When O4SiSn (P6_3) is calculated with GGA-PBE, the volume is 20 Å³ per atom.
We ran HSE06@PBE on MoSe8W3 (Pmm2) (uniaxial [010] strain of +3%) and found that its computed direct band gap is 1.520 eV.
When α-caesium lead chloride (-1.6% (111) biaxial strain) is calculated with GGA-PBE, the strain energy is 1.373 meV/atom and the mean in-plane stress σ∥ (positive = tensile) is -0.375 GPa.
When In3Al5P8 (Cm) is calculated with PET-OMat-S (machine-learned potential), the wavenumber of the lowest-lying optical phonon at the Brillouin zone centre (negative if imaginary) is 50.73 1/cm.
We ran GGA-PBEsol on CaO6Sr2W (Fm-3m) (P = 8 GPa) and found that its a is 8.071 Å, its volumetric mass density is 6.255 g/cm³, its average nearest-neighbor distance is 2.109 Å, its d_min(Sr–first shell) is 2.856 Å, its distance from Sr to its farthest first-shell neighbor is 2.856 Å and its relative volume change is -5.304 %.
When H8In2Mg (P-3m1) is calculated with DFT-LDA, the harmonic average of the effective mass of holes over crystal directions is 0.813 m_e.
When As3Ga4P (I-42m) is calculated with GGA-PBE, the computed direct band gap is 0.496 eV. Measurements on As3Ga4P (alloy, F-43m) find a band gap of 1.72 eV (film, photoluminescence).
We ran GGA-PBEsol on HfO6Sr2Zr (P4/mmm) (P = 2.5 GPa) and found that its computed direct band gap is 3.697 eV.
When HfO6SiSn (P2) (uniaxial ε_[010] = +3%, ε⊥ = 0) is calculated with DFT-LDA, the average electron effective mass is 0.80 m_e.
We ran r2SCAN+D4 on Ag4Cu3In3 (Amm2) (P = 20 GPa) and found that its average DOS within approximately ±0.2 eV of the Fermi level is 0.233 states/eV per atom.
We ran rigid-ion Morse (force field) on tetragonal barium titanium oxide (uniaxial [100] strain of -1%) (remark: doubtful) and found that its strain energy is 0.546 meV/atom and its applied uniaxial stress (σ > 0 for tension) is -1.368 GPa.
We ran LDA (VWN) on CdLi3 (Fm-3m) (in the unit cell of Li3Pt) and found that its computed band gap is 0.0 eV.